Calculated properties

Q: What does r2SCAN give for the (0001) face of hexagonal CsCo$_3$O$_6$ [P6$_3$/mcm]?
A: The ionization energy is 2.64 eV.

Q: What does r2SCAN+rVV10 give for tetragonal Mg$_2$ZnCrN$_4$ [I$\bar{4}$2m]?
A: The ΔH$_f$ is -0.68 eV/atom.

Q: What does r2SCAN give for tetragonal potassium disilicate [I4/mcm]?
A: The magnetic moment is 0.00 Bohr magnetons per atom.

Q: What does r2SCAN+D4 give for the (0001) surface of Bi2Sb2Te7 [R-3m]?
A: The E$_{vac}$ − E$_F$ is 5.32 eV.

Task: estimate the r2SCAN+U result for triclinic Tl$_2$Ba$_5$Mn$_5$(SO$_4$)$_{12}$ [P1].
Answer: shear modulus μ 24 GPa and Young's modulus of elasticity 58 GPa

Q: What does HSE06 give for spinel Y$_2$CdSe$_4$ [Fd$\bar{3}$m]?
A: The calculated energy gap is 1.48 eV.

Task: estimate the r2SCAN result for monoclinic Ni$_7$CuGe$_4$ [Pm].
Answer: incompressibility 180 GPa

Task: estimate the r2SCAN result for cubic barium metaniobate [Fd$\bar{3}$m].
Answer: calculated energy gap 3.56 eV
Measurements on BaNb2O6 (C2221) find a band gap of 3.77 eV (powder, diffuse reflectance).